Calculated properties

r2SCAN+D4 gives Au2TeO6 (P21/c) a crystallographic density Dx of 9.40 g/cm³ and an energy above the lowest-energy combination of other phases of 135 meV per atom.

r2SCAN+U, scaled to measurement gives NaSrWReO8 (I-4) (ion: Mn2+) a r2SCAN+U-derived photon energy of Mn(II) emission of 2.53 eV.

LDA against the same structure relaxed again gives Gd2Ge2O7 (Fd-3m) (compare: structure) a LDA energy above the lower-energy polymorph in the trial report of -52 meV per atom.

r2SCAN predicts that Ac3Sb2N (Pnma) has an E_f of -1.46 eV per atom.

G₀W₀@r2SCAN predicts that Ga2AlS4 (R-3m) has a calculated Eg (G0W0) of 3.06 eV.

r2SCAN predicts that the (101) surface of YPtGe (Pnma) has a surface energy per unit area of 1.18 J/m2.

r2SCAN predicts that Mg13In4Al12 (I-43m) has an energy above the lowest-energy combination of other phases of 72 meV per atom and an electronic DOS g(EF) of 0.40 per eV per atom.

r2SCAN+rVV10 gives Cs2Sr3Ti4O11F2 (I4/mmm) a crystallographic density Dx of 5.22 g/cm³, an energy above the lowest-energy combination of other phases of 19 meV per atom and a cohesive energy of 6.12 eV per atom.

r2SCAN+rVV10 gives the (221) surface of Heusler Fe2TiSn (Fm-3m) a surface energy per unit area of 2.20 J/m2.

r2SCAN predicts that AgCd2As6 (I212121) has a total magnetic moment per atom of 0.00 μB per atom.

r2SCAN gives post-perovskite CaIrO3 a calculated bandgap of 0.00 eV. Experiment gives it a band gap of 0.34 eV (post-perovskite, resistivity).

r2SCAN predicts that Hf3InPbB2N (R3m) has an average volume per atom of 15.8 Å3/atom.

r2SCAN predicts that Y3NiPd (P2/m) has a total magnetic moment per atom of 0.05 μB per atom.

HSE06 gives ordered Ga1.5Al0.5O3 (R3) a calculated bandgap of 5.27 eV. In experiments on Ga1.5Al0.5O3 (alloy, monoclinic beta, C2/m), the band gap is 5.15 eV (film, XPS energy loss onset).

r2SCAN predicts that the Ni9Cu3O (0001) surface (P-31m) has a surface energy per unit area of 1.66 J/m2.

r2SCAN predicts that SrCaSiO4 (P21/c) has an E_f of -3.29 eV per atom.

r2SCAN gives Sc2Zr3Pb2B8 (P-6m2) an average volume per atom of 13.3 Å3/atom.

HSE06 gives NaY2I2Cl (I4/mmm) a calculated bandgap of 0.88 eV.

r2SCAN gives the ThHf2N4 (131) surface (Cmcm) a surface energy per unit area of 1.54 J/m2.

r2SCAN predicts that TlScHfSe4 (Pnma) has a bulk modulus B of 50 GPa.

PBEsol gives Al2Th4N3 (P-3m1) a bulk modulus B of 111 GPa.

r2SCAN+U gives the ordered Cs0.5Li0.5CuSi2O6 (001) surface (C2/m) an E_vac − E_VBM of 3.58 eV.

r2SCAN predicts that ScGe3 (Cmcm) has a total magnetic moment per atom of 0.00 μB per atom.

r2SCAN+rVV10 predicts that Cs2NiO2 (I4/mmm) has an E_f of -1.34 eV per atom.